DFT results

Crystal; Symmetry; Case; experiment; Theory; Remark; Result
(110)-oriented LiTlSe2 surface; I-42d; 10.5 Å thick film; -; HSE06; -; "average nearest-neighbour interatomic distance 2.542 Å; film thickness (nucleus to nucleus) 9.070 Å; minimum atomic pair distance r_min 2.473 Å"
(110)-oriented NbV4W5 surface; P4/mmm; 6.5 Å thick film; -; vdW-DF2; doubtful; near-Fermi-level density of states (DOS, window half-width ≈ 0.2 eV) 1.143 states/eV per atom
Ca2SnS4; Pbam; neutral Sn vacancy, 28-atom cell; undoped Ca2SnS4 (orthorhombic): band gap 2.32 eV; HISS; doubtful; calculated widest band gap in the vicinity of the Fermi level 0.372 eV
(100)-oriented IrPd3 surface; I4/mmm; 7.8 Å thick film; -; HSE06; -; calculated band gap 0.0 eV
TiTa; P4/nmm; (100) surface, 4.9 Å film; -; SG4; -; specific surface energy 2.2 J/m2
(001)-oriented LaBi2Sb2 surface; Cmcm; 7.1 Å thick film; -; GGA-PBEsol; -; specific surface energy 0.6 J/m2
Sn6AsP2Se6; C2/m; -; -; OFR2; -; near-Fermi-level density of states (DOS, window half-width ≈ 0.4 eV) 0.265 states/eV per atom
post-perovskite MgGeO3; Cmcm; tellurium atom occupying a germanium lattice site, 1-in-6 replacement; undoped MgGeO3 (Pbca): optical gap 5.68 eV (polycrystal, 295 K, diffuse reflectance); DD-r²SCANH; -; "calculated widest band gap in the vicinity of the Fermi level 4.024 eV; calculated ε(lowest unoccupied) − ε(highest occupied) 4.024 eV"
MgRhZn; -; slab model of the (001) surface, about 14 Å thick, orientation given in the ordered crystal's axes, with silver in place of the outermost magnesium; -; WC; -; calculated band gap 0.0 eV
LaZn2GaAl; -; slab model of the (100) surface, t_film ≈ 10 Å, surface ∥ parent {100}_tet; -; GGA-PBEsol; -; near-Fermi-level density of states (DOS, window half-width ≈ 0.2 eV) 0.582 states/eV per atom
MgSc2B6; -; slab model of the (10-10) surface, ~14 Å slab cut parallel to {11-20} of the hexagonal parent structure, with Y occupying the outermost Sc sites; -; GGA-PBEsol; -; workfunction 2.9 eV
IrGe; Pnma; (100) surface, 13.9 Å film; -; SOGGA; -; workfunction 4.8 eV
Ba3ZnN2O; P4/mmm; phosphorus atom occupying a nitrogen lattice site, 1-in-8 replacement; -; PET-OMat-S+D3(BJ) (machine-learned potential); -; substitution energy E_sub 0.0 eV
Zr3SSe3Te2; P3m1; niobium atom occupying a zirconium lattice site (site 3 of 3), 1-in-12 replacement; -; rVV10; -; substitution energy E_sub 2.2 eV
WPt2; C2/m; -; -; LAK; -; near-Fermi-level density of states (DOS, window half-width ≈ 0.4 eV) 0.478 states/eV per atom
K4IrO4; C2/m; -; -; HSE06; -; "unit-cell edge length a 9.231 Å; unit cell dimension b 6.337 Å; length of lattice vector c 6.217 Å"
TaAu5; P4/mmm; -; -; r²SCAN; -; near-Fermi-level density of states (DOS, window half-width ≈ 0.4 eV) 0.417 states/eV per atom
Y2SnC; R-3m; neutral hydrogen interstitial defect, 28 atoms/cell; -; r²SCAN; -; near-Fermi-level density of states (DOS, window half-width ≈ 0.4 eV) 0.293 states/eV per atom
Zn2SnSe4; I-42m; antimony atom occupying a tin lattice site, 1-in-5 replacement; -; r²SCAN; -; substitution energy E_sub 1.5 eV
ZrTaSnSe6; Cm; 2D sheet, 1L; -; TM; doubtful: it includes the strain energy of another functional's geometry; formation energy -0.8 eV per atom
Mo3ReS4Se4; P3m1; tellurium atom occupying a selenium lattice site (site 3 of 4), 1-in-12 replacement; -; HSE12s; -; near-Fermi-level density of states (DOS, window half-width ≈ 0.4 eV) 0.284 states/eV per atom
Zr2Mo3Ge4; P21/c; -; -; GGA-PBEsol; -; bulk modulus B0 185 GPa
NaC; Immm; (010) surface, 16.2 Å film; -; GGA-PBEsol; -; ionization potential 5.2 eV
La3Cu4Al4; I-42m; gold atom occupying a copper lattice site, 1-in-12 replacement; -; r²SCAN; -; near-Fermi-level density of states (DOS, window half-width ≈ 0.4 eV) 0.524 states/eV per atom